First-principles data

With DFT (PBEsol), we obtain for Sr2Ru4Ge2AsP [Amm2] a mean atomic volume of 18 Å³ per atom.

With DFT-LDA, we obtain for monoclinic As2SeSBr2 [Pm, #6] a mean atomic volume of 24 Å³ per atom.

Calculations on trigonal BiHgLiF6 [P3, #143] (uniaxial [0001] strain of +0.5%) with PET-OMat-S (machine-learned potential) yield a mean atomic volume of 13 Å³ per atom.

Calculations on tetragonal Ag3Pd [I4/mmm, #139] with DFT (PBEsol) yield a mean atomic volume of 16 Å³ per atom.

Calculations on rhombohedral W2Ca3O9 [R-3m, #166] with HSE06 hybrid DFT yield a mean atomic volume of 12 Å³ per atom.

Calculations on tetragonal InTaMg2 [P4/mmm, #123] with DFT-LDA yield a mean atomic volume of 18 Å³ per atom.

With PET-OMat-S (machine-learned potential), we obtain for tetragonal AgY2Cd [P4/mmm, #123] a mean atomic volume of 25 Å³ per atom.

With r2SCAN meta-GGA, we obtain for cubic HgMg3S4 [P-43m, #215] ((110)-plane biaxial strain: +2%) a mean atomic volume of 24 Å³ per atom.

With SOGGA, we obtain for tetragonal titanium diselenide (TiSe2) [I4_1/amd, #141] a mean atomic volume of 21 Å³ per atom. Experiment gives TiSe2 (P-3m1) a volume of 21.80 Å³/atom (diffraction).

With optPBE-vdW, we obtain for tetragonal GeSi3 [P-4m2, #115] a mean atomic volume of 21 Å³ per atom.

Calculations on orthorhombic CoVTa2 [Immm, #71] with HSE06 hybrid DFT (remark: doubtful) yield a mean atomic volume of 16 Å³ per atom.

With HSE06 hybrid DFT, we obtain for hexagonal GaTi4B2S [P-6m2, #187] a mean atomic volume of 14 Å³ per atom.

With DFT (PBEsol), we obtain for cubic GaAlY6CN [F-43m, #216] a mean atomic volume of 22 Å³ per atom.

Calculations on Ti3C2Ta [P63/mmc] with HSE06 hybrid DFT yield a mean atomic volume of 13 Å³ per atom.

With HSE06 hybrid DFT, we obtain for GeBiO2I [I4mm] a mean atomic volume of 21 Å³ per atom.

With DFT (PBEsol), we obtain for rhombohedral ZnCaO2 [R-3m, #166] a mean atomic volume of 16 Å³ per atom.